DFT results

Within r2SCAN, the monoclinic Ni3Sn4(11-1) surface (No. 12) (without spin polarization) is found to have a surface energy γ of 1.07 J m⁻².
The (110) surface of Sc2RuAu (Fm-3m) was studied in r2SCAN+rVV10, where its vacuum work function equals 4.03 eV.
the θ-Al2O3(100) surface (No. 12) was studied in r2SCAN, where its surface energy γ equals 0.81 J m⁻². Measurements on Al2O3 (phase not stated) find a mean surface energy of 0.905 J/m² (face).
Within r2SCAN, the orthorhombic Hf3IrN(023) surface (No. 63) is found to have a vacuum work function of 3.97 eV.
Within r2SCAN, the hexagonal Nb2PtAl3(20-21) surface (No. 194) is found to have a surface energy γ of 2.21 J m⁻².
NiS2O6F2 (P-3) was studied in r2SCAN+U+rVV10 (remark: the magnetic order is undecided), where its largest site-resolved magnetic moment equals 1.75 μB, its net magnetization equals 0.17 T and its E(lowest non-FM order) − E(FM) equals 0.0 meV per magnetic atom.
The (01-11) surface of Mn2Ga2Si (P-3m1) was studied in r2SCAN, where its surface energy γ equals 1.19 J m⁻².
Within r2SCAN+rVV10, orthorhombic BaPt4GaGe (No. 65) is found to have a mean atomic volume of 18.2 Å3/atom.
orthorhombic YSeCl (No. 59) was studied in an estimate of Ce³⁺'s light (PBEsol ΔSCF and a learned potential's force constants, scaled to measurement), where its predicted energy of the 5d–4f luminescence of Ce³⁺ equals 2.91 eV.
orthorhombic ordered GeTe0.5S0.5 (No. 26) was studied in r2SCAN+D4, where its ρ_calc equals 5.03 g/cm3 and its E_hull (compound itself excluded from the hull) equals 73 meV per atom.
Within HSE06, monoclinic Ag2ZnSnSe2S2 (No. 5) is found to have a theoretical bandgap of 1.03 eV.
Within r2SCAN, cubic YHf3O (No. 221) is found to have a ρ_calc of 10.99 g/cm3, an E_hull (compound itself excluded from the hull) of 385 meV per atom, a cohesive energy of the solid of 6.12 eV/atom and a DOS at EF of 0.94 per eV per atom.